Compound, Space group, Functional, λep (r2SCAN), lab value
Sc₂Mg₂Ag, I4/mmm, linear response in r2SCAN, 0.39, -
rock-salt yttrium monosulfide, -, linear response in r2SCAN, 0.71, -
Tm₃Os, Pnma, linear response in r2SCAN, 0.40, -
Sc₃Ni₂, I4/mmm, linear response in r2SCAN, 0.38, -
Ca₂NiPd₂, Cmce, linear response in r2SCAN, 0.16, -
Pd₂AgAl, P4/mmm, linear response in r2SCAN, 0.19, -
Sc₃Ni₂Zn₃, P-62m, linear response in r2SCAN, 0.59, -
Lu₅SbTe₅, C2/m, linear response in r2SCAN, 0.26, -
La4Ir2I3, P-3m1, linear response in r2SCAN, 0.56, -
Mo₂Si, P-31m, linear response in r2SCAN, 0.39, -
Pb₂La₄I₃, P-3m1, linear response in r2SCAN, 0.28, -
rock-salt TaC, Fm-3m, linear response in r2SCAN, 0.95, "electron–phonon coupling constant 0.65 (rock salt, powder, by McMillan's formula, specific heat and Tc with McMillan formula)"
SrPd₄As₂, P4₂/mnm, linear response in r2SCAN, 0.36, -
BaZnSn₃, I4mm, linear response in r2SCAN, 0.58, -
C15 CaPt2, Fd-3m, linear response in r2SCAN, 0.50, -
NiPd₃Si₄, P2₁/m, linear response in r2SCAN, 0.35, -
TaV₂C, P4/nmm, linear response in r2SCAN, 0.74, -
LaPt₃Si, P4mm, linear response in r2SCAN, 0.57, -
Y5Se4S, R-3m, linear response in r2SCAN, 0.84, -